Compound & Space group & Case & Method & Remark & Result & measured \\
\hline
In$_{5}$N$_{4}$P & R3m & at 10 GPa & r2SCAN+SOC & - & average volume per atom 16.1 Å3/atom & - \\
TaN$_{2}$F$_{4}$ & P$\bar{1}$ & +1.5% uniaxial strain along [001] & rVV10 & without LO-TO splitting & top zone-centre optical mode 2317 cm-1 & - \\
Mn$_{2}$RuGa$_{3}$ & P4/mmm & - & PBEsol & doubtful: it relaxed to a cell whose proportions differ from the given one's by over 8% & N(E) within ~0.4 eV of E$_{F}$ 0.750 states/eV per atom; spin polarization near E$_{F}$ -44.07 %; frequency of the highest optical mode at Γ in the computed cell 268.6 cm-1; largest local magnetic moment (spin contribution) 2.056 μB & - \\
AuIrO$_{2}$ & P6$_{3}$/mmc & - & LDA+U & doubtful & low-frequency dielectric constant 14.1 & - \\
Hf$_{2}$CuGe & P4/mmm & - & rSCAN & - & calculated bandgap 0.00 eV & - \\
V$_{2}$B$_{3}$ & Cmcm & -2% biaxial strain in the (001) plane & r2SCAN & - & lattice constant a 2.961 Å; unit-cell parameter b 17.97 Å; lattice parameter c 2.991 Å; crystallographic density D$_{x}$ 5.604 g/cc; average nearest-neighbor distance ⟨d$_{NN}$⟩ 1.911 Å; minimum distance from B to its nearest neighbors 1.697 Å & V2B3 (Cmcm): a = 3.06, b = 18.429, c = 2.984 Å (diffraction, on the paper's own axes) \\
CaMgIn & P4/nmm & at 3 GPa & r2SCAN & - & average volume per atom 26.0 Å3/atom & - \\
PbBi$_{2}$TiO$_{6}$ & R3 & - & r2SCAN & - & calculated direct band gap 2.755 eV & - \\
BiSb$_{3}$Se$_{2}$Te$_{4}$ & R3m & - & HSE06+D3(BJ) & - & calculated direct band gap 0.393 eV & - \\
Mn$_{2}$OsC$_{6}$As$_{6}$ & P$\bar{3}$1m & - & r2SCAN & without LO-TO splitting & top zone-centre optical mode 1149 cm-1 & - \\
LaZn$_{2}$AlGe & Imm2 & - & PET-MAD-S 1.6 (machine-learned potential) & - & enthalpy of formation -0.55 eV/atom & - \\
BaZn$_{2}$BiP & F222 & - & HSE06 & - & N(E) within ~0.4 eV of E$_{F}$ 0.223 states/eV per atom; mixing enthalpy with respect to I4/mmm BaZn$_{2}$Bi$_{2}$ and I4/mmm BaZn$_{2}$P$_{2}$ 84.50 meV/atom & - \\